breithauptite (nickel monoantimonide) (P6_3/mmc) was studied in DFT-PBEsol, where its density of states within about 0.2 eV of the Fermi level equals 0.503 states/eV per atom and its mean Fermi velocity equals 6.155 10⁵ m/s.
Within DFT-PBEsol, EuRh2As2 (I4/mmm) is found to have a lattice constant a of 4.019 Å, a lattice constant c of 11.11 Å, a density of 9.395 g/cm³, a mean distance to the nearest neighbour of 2.591 Å and a shortest distance between two atoms of 2.449 Å. When it is measured, a = 4.075, c = 11.295 Å (tetragonal ThCr2Si2 type, single crystal, 298 K, X-ray diffraction).
Within optB88-vdW, a neutral C interstitial in rhombohedral ZrNb3C4 (R-3m) (32-atom cell, from the pure elements) (remark: doubtful: it includes the strain energy of another functional's geometry) is found to have a formation energy of 4.46 eV.
Within DFT-PBEsol, orthorhombic BaSrZrTiO6 (Pmmm) (remark: doubtful: the cell and its end members may not have kept one structure) is found to have an energy of mixing from Ba2ZrTiO6 and Sr2ZrTiO6 in the P4/mmm structure of 2.571 meV/atom.
GaAlSb2 (R3m) was studied in DFT (LDA), where its lattice constant a equals 4.311 Å, its lattice constant c equals 21.11 Å, its density equals 4.989 g/cm³, its mean distance to the nearest neighbour equals 2.633 Å and its shortest distance between two atoms equals 2.627 Å.
tetragonal germanium(IV) oxide (P4_32_12) was studied in DFT-PBE, where its volume equals 15.7 Å³/atom. Experiment gives GeO2 (P42/mnm) a volume of 9.26 Å³/atom (diffraction).
A freestanding sheet of monoclinic ZrTaS2Se2 (Pm) (3 layers) was studied in rev-vdW-DF2 (remark: doubtful), where its work function equals 5.37 eV.
Within HSE06@PBE, a freestanding sheet of rhombohedral dibismuth tritelluride (R-3m) (2 layers) is found to have a theoretical band gap of 0.83 eV. Experiment gives Bi2Te3 (R-3m) a band gap of 0.1 eV (film, 2 layers, Scanning tunnelling spectroscopy).
Within DFT-PBE, the orthorhombic Ta2VC3 (100) surface (Immm) (9.2 Å film) is found to have a theoretical band gap of 0.00 eV.
4H-plumbous iodide (P6_3mc) was studied in PBE+D3(BJ), where its electron effective mass equals 0.33 m_e.
A Cl-on-Se substitution (site 2 of 4) in trigonal Pt5S2Se8 (P-3m1) (1 in 32) was studied in GFN1-xTB (tight binding), where its density of states within about 0.4 eV of the Fermi level equals 0.331 states/eV per atom.
Within DFT (LDA), the orthorhombic RuCoNiSi6 (100) surface (Imm2) (5.7 Å film) (remark: doubtful: it includes the strain energy of another functional's geometry) is found to have a surface energy of 1.90 J/m2.